First-principles data

r²SCAN+rVV10 gives KGaSnSe4 (I222) a lattice constant a of 6.434 Å, a b lattice parameter of 8.118 Å and a lattice constant c of 8.126 Å.

BEEF-vdW predicts that MnWO4 (P2/c) has a formation enthalpy of -2.04 eV per atom. In experiments on it, the formation enthalpy is -1305 kJ/mol (monoclinic, 298 K).

OFR2 gives zinc blende BeSe a formation enthalpy of -0.87 eV per atom.

revPBE predicts that full-Heusler Ni2HfSn (Fm-3m) has a formation enthalpy of -0.45 eV per atom.

AM05 gives rock-salt MgS (Fm-3m) a stiffness matrix element C33 of 149 GPa, a stiffness matrix element C44 of 54.2 GPa and a stiffness matrix element C66 of 54.2 GPa.

CAM-B3LYP gives monoclinic BaIn2O4 (P2_1/c) (with r2SCAN cell and atomic positions) a theoretical band gap E_g of 5.64 eV. In the lab, it shows a band gap of 2.8 eV (monoclinic, powder, diffuse reflectance).

r²SCANh gives tetradymite-type Sb2Te2Se a lattice constant a of 4.205 Å and a lattice constant c of 31.444 Å. As measured, it has a = 4.178, c = 29.896 Å (rhombohedral tetradymite, 300 K, hexagonal setting, powder XRD).

evGW0 predicts that KPb2Cl5 (P21/c) (on the r2SCAN+rVV10 structure) (remark: it relaxed far from the starting structure) has a theoretical band gap E_g of 5.84 eV. Experimentally, it has a band gap of 4.79 eV (monoclinic).